| crystal | symmetry | system | functional | remark | result | measured |
|---|---|---|---|---|---|---|
| In2Al2AsSb3 | P3m1 | - | PET-OMAD-S (machine-learned potential) | - | elastic constant C44 19.95 GPa; polycrystalline Poisson's ratio ν (Hill average) 0.291; Vickers hardness (empirical model) 3.526 GPa; polycrystalline P-wave velocity 3.985 km s⁻¹; polycrystalline shear wave velocity 2.164 km s⁻¹; θD^el 231.0 K | - |
| monoclinic HfO8TiZr2 | Pm | (001) biaxial strain, ε∥ = +3%, ε⊥ = 0 | PBEsol | - | ΔE vs. the undeformed cell 28.03 meV atom⁻¹; mean biaxial stress (tension positive) 7.090 GPa | - |
| CeMnSi | P4/nmm | - | HSEsol | - | calculated band-gap energy 0.00 eV | - |
| BaPt3Ag2 | P6/mmm | - | LDA | without LO-TO splitting | maximum zone-center phonon frequency (no LO-TO splitting) 225 cm-1 | - |
| tetragonal AgAuSc | P4/mmm | - | HSE06 | - | V/N 18.5 A^3/atom | - |
| Li2CdI4 | P-42m | - | rSCAN | - | calculated lowest direct bandgap 3.061 eV | - |
| Ag2GeS3 | Cc | - | PBEsol | - | calculated lowest direct bandgap 0.288 eV | Ag2GeS3 (Cmc21): smallest direct gap 2.13 eV (powder, UV-vis diffuse reflectance) |
| tetragonal CaGeTe2 | P4/mmm | - | WC | - | average electron effective mass 0.11 m_e | - |
| tetragonal NiTi2 | I4/mcm | - | PBEsol | without LO-TO splitting | maximum zone-center phonon frequency (no LO-TO splitting) 300 cm-1 | - |
| monoclinic MgO6Sr5 | C2/m | - | PET-MAD-S 1.6 (machine-learned potential) | without LO-TO splitting | maximum zone-center phonon frequency (no LO-TO splitting) 466 cm-1 | - |
| trigonal CHf4N3 | P-3m1 | - | r2SCAN-L | - | V/N 11.8 A^3/atom | - |
| rhombohedral Ag2In | R3m | - | HSE06 | - | enthalpy of formation 0.00 eV atom⁻¹ | - |
| MgSn2S2Se | I4/mmm | - | HSE06+BSE | - | median optical transition energy 2.922 eV | - |
| hexagonal BBaCaFO3 | P-6 | - | r2SCAN0 | - | calculated band-gap energy 5.93 eV | - |
| hexagonal AsIn2PSr2 | P-6m2 | - | HSE12+SOC | - | DOS within ~0.2 eV of EF 0.490 states/eV per atom | - |
| orthorhombic B2CrFe | Amm2 | - | PBEsol | - | incompressibility 295 GPa | - |
| MgSc2SiO6 | R3 | - | HISS | - | calculated lowest direct bandgap 7.596 eV | - |
| orthorhombic Hf2O | Pnnm | - | HSE06 | - | V/N 15.3 A^3/atom | - |
| triclinic Ag2Cd2In2Se5Te | P1 | - | mBJ | - | calculated lowest direct bandgap 0.786 eV | - |
| LaPd2Ga | R-3m | - | HSE06 | - | incompressibility 88 GPa | - |
| BeCdGe2Bi4 | I-4 | - | r²SCAN | - | V/N 31.4 A^3/atom | - |
| orthorhombic Mo2Ti | Cmcm | - | r²SCAN | - | λep 0.480; electron mean free path at 300 K 6.288 nm | - |
| rhombohedral O2PtRh | R-3m | - | HSE12s | - | DOS within ~0.4 eV of EF 0.067 states/eV per atom | - |
| cubic Ba2O6TaTi | Fm-3m | - | PBEsol | - | enthalpy of formation -3.19 eV atom⁻¹ | - |